First-principles data

With DFT-r2SCAN, we obtain for Sr3SeTe2 in P-3m1 a heat of formation of -2.14 eV per atom. With SOGGA, we obtain for intermetallic Sc₂AgGa₃ in P3m1 an average volume per atom of 17.7 Å3/atom. Calculations on cesium zinc bismuth arsenide (CsZn₄BiAs₂) in P4/mmm (at 2 GPa) with DFT-r2SCAN yield an average volume per atom of 24.1 Å3/atom. With DFT-PBEsol, we obtain for BaCd2AuZn in I4mm a lowest ω_opt(Γ) (< 0 if imaginary) of 61.25 cm⁻¹, a ρph(300 K) in the ab plane of 23.77 μΩ cm, a ρph(300 K) along c of 28.45 μΩ cm, a λ of 0.608 and an electronic mean free path at T = 300 K of 5.588 nm. Calculations on Br2 Cl4 In1 Li1 Na2 in P1 (-1.6% uniaxial strain along [100]) with DFT-r2SCAN yield a lowest ω_opt(Γ) (< 0 if imaginary) of 50.50 cm⁻¹, a mean electronic dielectric constant ε∞ of 2.737 and an isotropically averaged refractive index n(λ → ∞) of 1.654. With DFT-r2SCAN, we obtain for zinc cadmium selenide (ZnCdSe₂) in P4̄m2 a κl,avg (300 K) of 7.258 W m-1 K-1, a κph(300 K) perpendicular to the c axis of 7.503 W m-1 K-1, a κL along the c axis at 300 K of 6.770 W m-1 K-1 and an average lattice thermal conductivity of the isotopically pure crystal at 300 K of 7.440 W m-1 K-1. Calculations on indium gallium arsenide (In₂GaAs₃) in Imm2 with vdW-DF3-opt2 yield an average volume per atom of 26.7 Å3/atom. Calculations on zircon-type HfSiO₄ (-2% biaxial strain in the (110) plane) with DFT-HSE06 (remark: without LO-TO splitting) yield a highest-frequency Γ mode without LO–TO splitting of 1060 cm⁻¹. Experiment gives unstrained HfSiO4 (I41/amd) a highest zone-centre phonon of 1022 cm⁻¹ (powder, Raman spectroscopy). With DFT-PBEsol, we obtain for intermetallic CrMo₂Co₆Zn₃ in Cmmm a DOS near EF (about ±0.4 eV) of 0.913 states/eV per atom, a Hill-averaged shear modulus GH of 107.8 GPa, an E_Hill of 278.9 GPa, a Poisson's ratio (Hill) of 0.293, a longitudinal wave velocity of the polycrystalline aggregate of 6.238 km s⁻¹ and an aggregate shear-wave velocity VS of 3.374 km s⁻¹. With DFT-PBEsol, we obtain for lanthanum sodium sulfide (LaNaS₂) in R3m (on the lattice of LaInS2) a lowest ω_opt(Γ) (< 0 if imaginary) of 56.94 cm⁻¹. With PET-MAD-S 1.6 (machine-learned potential), we obtain for antifluorite Li₂O (-0.5% uniaxial strain along [001]) a strain energy per atom of 0.129 meV atom⁻¹ and a uniaxial stress (+ tensile, − compressive) of -1.105 GPa. Calculations on Au2N2C2SO in Pm (+3% biaxial strain in the (001) plane, other dimensions held) with PET-OMat-S+D3(BJ) (machine-learned potential) yield a strain energy per atom of 2.816 meV atom⁻¹ and a direction-averaged in-plane stress σip (positive for tension) of 0.766 GPa. With DFT-HSE06, we obtain for intermetallic CoGaAl₂ in Cmcm a theoretical bandgap energy of 0.00 eV. With SOGGA, we obtain for PbTa2O6 in P4/mmm a mean electronic dielectric constant ε∞ of 6.144, an isotropically averaged refractive index n(λ → ∞) of 2.479 and a ne − no of -0.069. Calculations on intermetallic Cd₅AuAg₂ in Immm with DFT-PBEsol yield a DOS near EF (about ±0.4 eV) of 0.256 states/eV per atom, a Hill-averaged shear modulus GH of 25.36 GPa, an E_Hill of 69.76 GPa, a maximum zone-centre phonon frequency ω_max of the modelled cell of 166.4 cm⁻¹, a Poisson's ratio (Hill) of 0.375 and a longitudinal wave velocity of the polycrystalline aggregate of 3.416 km s⁻¹. Calculations on S2 Se4 Ti3 in P3m1 (+1% biaxial strain in the (0001) plane, other dimensions held) with HSE06+D3(BJ) yield a theoretical bandgap energy of 0.00 eV.